First-principles data

Formula; Symmetry; System; Functional; Remark; Result; observed
Al4PAs2Sb; P-42m; -; PET-OMat-S (machine-learned potential); -; formation enthalpy -0.40 eV per atom; -
Si4CGe3; Amm2; As substituting for Ge (site 2 of 2), 1 in 12; PET-MAD-S 1.6 (machine-learned potential); -; substitution energy E_sub -0.15 eV; -
Bi2Sb2S3Te3; Cm; Vac_Sb[0] (3-fold site), periodic cell with 30 atoms; r2SCAN+D3(BJ); -; "net μ_spin per cell 0.911 μB; maximum local spin moment 0.115 μB"; -
Ag; Im-3m; -; DFT (PBE); doubtful; density of states within about 0.4 eV of the Fermi energy 0.276 states/eV per atom; -
In2GaAs3; P3m1; -; DFT (PBEsol); -; computed band gap 0.00 eV; -
ZrTiSe2S2; P3m1; P_S (site 3 of 4), 1 out of 12; r2SCAN+rVV10; -; density of states within about 0.4 eV of the Fermi energy 0.253 states/eV per atom; -
(100) Au3CuSn4 surface; C2/m; 16.1 Å thick layer; r2SCAN meta-GGA; doubtful; density of states within about 0.2 eV of the Fermi energy 0.421 states/eV per atom; -
Nb2CN; Imm2; (100) surface, 6.0 Å film; DFT (PBE); -; work function Φ 3.94 eV; -
nadorite (PbSbO2Cl); -; (100) surface plane, 8.5 Å thick layer; r2SCAN+rVV10; doubtful: it includes the strain energy of another functional's geometry; surface energy per unit area 0.76 J m-2; -
(100) InGaAlAs3 surface; Imm2; 10.3 Å thick layer; DFT (PBEsol); -; conduction band minimum below the vacuum level 4.35 eV; -
Ru2ZnSi; P4/mmm; Fe_Ru, 12.5% Fe-doped; DFT (PBE); -; "density of states within about 0.4 eV of the Fermi energy 0.703 states/eV per atom; spin polarization near the Fermi level -20.92 %; net μ_spin per cell 2.853 μB; maximum local spin moment 2.134 μB"; -
(10-11) Rb2CO3 surface; P6_3/mcm; 6.1 Å thick layer; DFT (PBEsol); -; ionization potential 3.32 eV; -
Ge2SSe; P2_1/m; nanosheet, 1-layer; HSE06@PBE; -; ionization potential 4.81 eV; Ge2SSe (alloy, Pnma): ionisation energy = 5.6 eV (XPS)
MgO; -; -; HSE06 hybrid DFT; -; "computed largest spacing between adjacent energy levels near the Fermi level 6.480 eV; computed energy gap between occupied and unoccupied states 6.480 eV"; band gap = 7.77 eV (rocksalt, 300 K)
TaMoCN; P3m1; -; DFT (PBE); -; formation enthalpy -0.44 eV per atom; -
(110) beta1-NiZn surface; -; 5.7 Å thick layer; DFT (PBEsol); -; surface energy per unit area 1.92 J m-2; -
(100) NaInSeTe surface; C2/m; 12.0 Å thick layer; DFT (PBEsol); -; "average nearest-neighbor distance 2.798 Å; z_max − z_min of the slab's atomic positions 11.29 Å; shortest interatomic distance d_min 2.595 Å"; -
In2Ga2SbP3; Cmm2; -; MACE-MPA-0 (machine-learned potential); -; formation enthalpy -0.23 eV per atom; -
TiTaSi2; Immm; Al substituting for Si, under +1% of biaxial strain in the (010) plane (on the ordered crystal's own axes), 1 in 16; DFT (PBE); -; "cell parameter a 3.607 Å; unit-cell edge length b 4.504 Å; length of lattice vector c 7.595 Å; average distance from the dopant site to its 12 nearest neighbors 2.797 Å; lattice volume change on a per-atom basis 0.020 %"; -
InAlAsSb; Pmm2; -; DFT (PBEsol); -; computed band gap 0.18 eV; -
(010) Ta2O5 surface; Cmmm; 6.6 Å thick layer; DFT (PBEsol); -; conduction band minimum below the vacuum level 4.07 eV; Ta2O5 (phase not stated): electron affinity = 3.3 eV
(11-20) MgZnTe2 surface; P3m1; 8.8 Å thick layer; DFT (PBEsol); -; surface energy per unit area 0.29 J m-2; -
InGa3Sb2As2; Amm2; -; PET-OMat-S (machine-learned potential); -; bulk modulus K 48 GPa; -
(110) BaSrBiCl surface; P4/mmm; 6.6 Å thick layer; PBE+D3(BJ); -; conduction band minimum below the vacuum level 2.48 eV; -